DFT results

PBEsol predicts that substitutional germanium on the boron site in SrB₂PtO₆ in R3̄, #148 (with 12.5% germanium) has a net μ_spin per cell of 1 μ_B and a maximum local spin moment of 0.508 μ_B. r2SCAN gives Sc₄C₃ in I4̄3d, #220 a length of lattice vector a of 7.205 Å. In the lab, it shows a = 7.207 Å. TASK gives substitutional indium on the germanium site (next to 2 S and 4 Se) in a sheet of Sn₂Ge₂S₃Se₅ (site fraction 1/4) (remark: doubtful) a vacuum work function of 6.52 eV. TPSS gives the (11-20) surface of Ga2Al3As2Sb3 in R3m (8.4 Å film) (remark: doubtful: it includes the strain energy of another functional's geometry) a specific surface energy of 0.48 J/m^2. HSE06 gives a nanosheet of Bi₃SbGa₂Te₉ in Cm, #8 (2 layers thick) a calculated energy band gap of 0.65 eV. vdW-DF2 gives the (010) surface of La4RuAu in C2/c (12.7 Å film) a near-Fermi-level density of states (DOS, window half-width ≈ 0.2 eV) of 1.193 states/eV per atom. PBEsol predicts that Sb substituting for Sn in YIn2SnSe4 in P2/m (1 in 4) has a near-Fermi-level density of states (DOS, window half-width ≈ 0.4 eV) of 0.296 states/eV per atom. HSE06 predicts that Pd₈Pt in I4/mmm, #139 has a calculated energy band gap of 0.00 eV. PET-OMat-S (machine-learned potential) gives a neutral Cu vacancy in CuInCl4 in I-4 (30-atom cell, from the pure elements) (remark: doubtful: it relaxed to a cell whose proportions differ from the given one's by over 8%) an E_form of 0.38 eV. HSE03 predicts that a (001)-oriented ScCa₂O₃ surface in Immm, #71 (9.9 Å thick film) (remark: doubtful: it includes the strain energy of another functional's geometry) has a specific surface energy of 0.52 J/m^2. r2SCAN predicts that a (101̄0)-oriented RhLiSe₂ surface in P3̄m1, #164 (9.8 Å thick film) has a specific surface energy of 0.83 J/m^2. HSE06 predicts that a neutral tellurium-on-sulfur antisite (site 1 of 3) in Zn₅S₃Te₂ in Cm, #8 (30-atom supercell) has a mean outward NN displacement Δr around the defect of 0.206 Å and a largest displacement magnitude among host-lattice atoms of 0.209 Å.